DFT (PBEsol) predicts that MnAuGa in P63/mmc (remark: without LO-TO splitting) has a highest zone-center phonon of 215 cm-1.
Experiment gives HfTaNb (alloy, Im-3m) an electron–phonon coupling constant of 0.868 (by McMillan's formula, McMillan formula). DFT (PBEsol) gives HfTaNb intermetallic in #156 a lowest optical phonon at the zone centre (negative if imaginary) of 90.95 cm⁻¹, a resistivity from phonons at 300 K (in the basal plane) of 63.67 μΩ cm, a resistivity from phonons at 300 K (along c) of 37.43 μΩ cm, an electron-phonon coupling constant λ of 1.233 and an electrons' mean free path at 300 K of 1.871 nm.
r2SCAN meta-GGA predicts that W₂GaSi₃ (tungsten gallium silicide) in #99 has a resistivity at 300 K of 22 μΩ cm.
PET-OMat-S (machine-learned potential) predicts that La₃TlZn₂ intermetallic in #164 has a formation energy of -0.3 eV/atom.
r2SCAN meta-GGA gives ZnLaAg₂ intermetallic in #166 an elastic constant C13 of 47.61 GPa, an elastic constant C33 of 78.05 GPa, an elastic constant C44 of 21.89 GPa, a Poisson's ratio (Hill average) of 0.347, a longitudinal speed of sound in a polycrystal of 3.543 km/s and a transverse speed of sound in a polycrystal of 1.716 km/s.
HISS gives RbLiHgF₆ (rubidium lithium mercury fluoride) in #149 (remark: doubtful: a missing or small moment may come from starting with too little spin, or none) a computed band gap of 0.0 eV.
r2SCAN meta-GGA gives RhAg intermetallic in #164 a resistivity from phonons at 300 K (in the basal plane) of 10.71 μΩ cm, a resistivity from phonons at 300 K (along c) of 13.21 μΩ cm, an electron-phonon coupling constant λ of 0.270 and an electrons' mean free path at 300 K of 8.373 nm.
AM05 gives PbHfSe₃ (lead hafnium selenide) in #2 a hole mass (harmonic mean over directions) of 0.726 m_e.
In the lab, CdCN2 (R-3m) shows a volume of 13.10 Å³/atom (diffraction). DFT (PBEsol) gives cadmium cyanamide in #166 a volume of 13 Å³/atom.
DFT (PBEsol) gives tristrontium silicate in #140 a formation energy of -3.0 eV/atom.
PBEsol+DMFT predicts that Ag4Au2TaNbSe8 in P-4m2 has a largest lasting moment of a d shell in the paramagnet of 0.032 μB and a largest instantaneous moment of a d shell of 1.688 μB.
Stillinger-Weber (force field) predicts that ordered Cd₀.₂Zn₀.₈Se in #160 (biaxially strained by -2.25% in the (0001) plane, cell otherwise fixed) (remark: without LO-TO splitting) has a highest zone-center phonon of 345 cm-1.
r2SCAN meta-GGA predicts that CuGa₃Sb₂Te₂ in #115 has a volume of 28 Å³/atom.
In the lab, YCuSi (P63/mmc) shows a volume of 18.49 Å³/atom (diffraction). PET-OMat-S (machine-learned potential) gives YCuSi (yttrium copper silicide) in #129 a volume of 18 Å³/atom.
PET-MAD-S 1.6 (machine-learned potential) predicts that Zr₈CuRuRh₂ intermetallic in #139 has a lowest optical phonon at the zone centre (negative if imaginary) of 64.11 cm⁻¹.
HSE06 hybrid DFT gives Sc₅AuS₈ (scandium gold sulfide) in #216 (using the Sc₅AgS₈ cell parameters) a computed smallest direct gap of 1.844 eV.
DFT (PBEsol) gives InAl2P2As in P3m1 (+4.5% biaxial strain in the (10-10) plane) a volume of 24 Å³/atom.
r2SCAN meta-GGA gives KRbCu2ZrTe4 in P2 a volume of 32 Å³/atom.
HSE06 hybrid DFT predicts that copper chromium diselenide in #160 (pressurized to 10 GPa) (remark: doubtful) has a computed band gap of 0.6 eV.
PET-OMAD-S (machine-learned potential) predicts that InAl4As3Bi2 in Imm2 has a shear modulus (Hill average) of 25.79 GPa, a Young's modulus (Hill average) of 66.47 GPa, a Poisson's ratio (Hill average) of 0.289, a longitudinal speed of sound in a polycrystal of 4.060 km/s, a transverse speed of sound in a polycrystal of 2.213 km/s and an elastic Debye temperature of 244.1 K.
r2SCAN meta-GGA gives antiperovskite Ti₃InC a volume of 15 Å³/atom.
PBEsol+D3 gives Ba₂CdTe₂F₂ in #115 a formation energy of -2.4 eV/atom.
BLYP predicts that ordered Sc₀.₆In₀.₄N in #166 (remark: doubtful: it includes the strain energy of another functional's geometry) has a formation energy of -1.1 eV/atom.
HSE06+D3(BJ) gives HfTe (hafnium telluride) in #129 (remark: doubtful: it relaxed to a cell whose proportions differ from the given one's by over 8%) a density of states within about 0.4 eV of the Fermi level of 0.332 states/eV per atom.
MACE-MPA-0 (machine-learned potential) predicts that MgCo₂Al₃ intermetallic in #123 has a formation energy of -0.4 eV/atom.
HSE06 hybrid DFT predicts that Hf2N2Se in P63/mmc (+1.5% biaxial strain in the (0001) plane) has a volume of 15 Å³/atom.
MACE-MPA-0 (machine-learned potential) predicts that CuNi₃In₄ intermetallic in #229 has a formation energy of 0.0 eV/atom.
SevenNet-l3i5 (machine-learned potential) predicts that Cu₂CoHfSe₄ (copper cobalt hafnium selenide) in #121 has a volume of 23 Å³/atom.
When Ta2Al (P42/mnm) is measured, the formation enthalpy is -34.2 kJ/mol (298 K, Knudsen effusion mass spectrometry). DFT (PBEsol) gives Ta₂Al intermetallic in #189 a formation energy of 0.0 eV/atom.
r2SCAN+D4 gives RbO₂Cl in #63 a lowest optical phonon at the zone centre (negative if imaginary) of 27.68 cm⁻¹, a mean electronic relative permittivity of 2.485 and a long-wavelength refractive index (mean over directions) of 1.577.
Experimentally, Mg2GeO4 (olivine, Pnma) has a bulk modulus of 120 GPa (single crystal, 298 K, adiabatic). DFT (PBEsol) predicts that magnesium orthogermanate in #164 has a bulk modulus of 113 GPa.
HSE06 hybrid DFT predicts that InGa₂NAs₂ in #8 (remark: doubtful: it includes the strain energy of another functional's geometry) has a formation energy of -0.2 eV/atom.